3R-moly disulfide (R3m, rhombohedral), two-dimensional crystal, thickness of 2 layers by HSE06 (remark: doubtful: the step to a band edge, which was taken from another method's bands, may not hold here) => computed E_gap 1.81 eV
triclinic MnReS4 (P-1, triclinic) by PBE+D3(BJ) => computed E_gap 0.66 eV
monoclinic ordered Sb2S1.5Te1.5 (C2/m, monoclinic) by HSE06 (remark: doubtful: the step to a band edge, which was taken from another method's bands, may not hold here) => computed E_gap 0.00 eV
wurtzite copper monochloride (11-20) surface (P63mc, hexagonal), 5.6 Å thick by PBEsol => computed E_gap 2.09 eV [measured: bulk CuCl (F-43m): band gap = 3.3 eV]
gamma-phosphorus(V) nitride (100) surface, 5.2 Å thick by HSE06 => computed E_gap 0.44 eV [measured: P3N5 (amorphous): optical gap = 5.1 eV (film, approximate value)]
chalcopyrite magnesium silicon nitride (110) surface (I-42d, tetragonal), 6.5 Å thick by PBE0@PBE => computed E_gap 4.38 eV [measured: bulk MgSiN2 (wurtzite-type superstructure, orthorhombic, Pna21): band gap = 5.6 eV (powder, X-ray absorption and emission spectroscopy)]
marcasite ruthenium diphosphide (110) surface, 7.7 Å thick by PBE => computed E_gap 0.00 eV [measured: bulk RuP2 (Pnnm): optical gap = 0.8 eV (single crystal, 298 K, contains 0.85 wt% Sn from flux, optical absorption edge)]
InAlPAs (P3m1), (11-20) surface, 4.1 Å film by HSE06@PBE => computed E_gap 2.58 eV
RuCoCu2 (P3m1), (11-20) surface, 7.7 Å film by r2SCAN => computed E_gap 0.00 eV
LiI (Fm-3m) by HSE06@PBE => computed E_gap 5.19 eV [measured: band gap = 6.1 eV (NaCl structure)]
rhombohedral ordered Ga0.5Al0.5Sb (11-20) surface (R3m, rhombohedral), 4.3 Å thick by revPBE+D3(BJ) => computed E_gap 1.32 eV
ilmenite cadmium metastannate (11-20) surface, 11.0 Å thick by PBEsol => computed E_gap 1.10 eV [measured: bulk CdSnO3 (ilmenite, R-3): band gap = 3.07 eV]
BP (P63/mmc), sheet, 3 layers by LDA (VWN) (remark: doubtful: the gap is so narrow that the bands may be crossed or inverted) => computed E_gap 0.11 eV [measured: bulk BP (adamantine, F-43m): band gap = 2.0 eV (300 K)]
B1 zinc monoxide (001) surface, 6.5 Å thick by HSE06@PBE => computed E_gap 2.32 eV [measured: bulk ZnO (P63mc): band gap = 3.2 eV (300 K)]
NbMoN2 (P63/mmc) by PBE => computed E_gap 0.00 eV
triclinic CsZnBAs2O8 (P-1, triclinic) by PBE0@PBE => computed E_gap 6.55 eV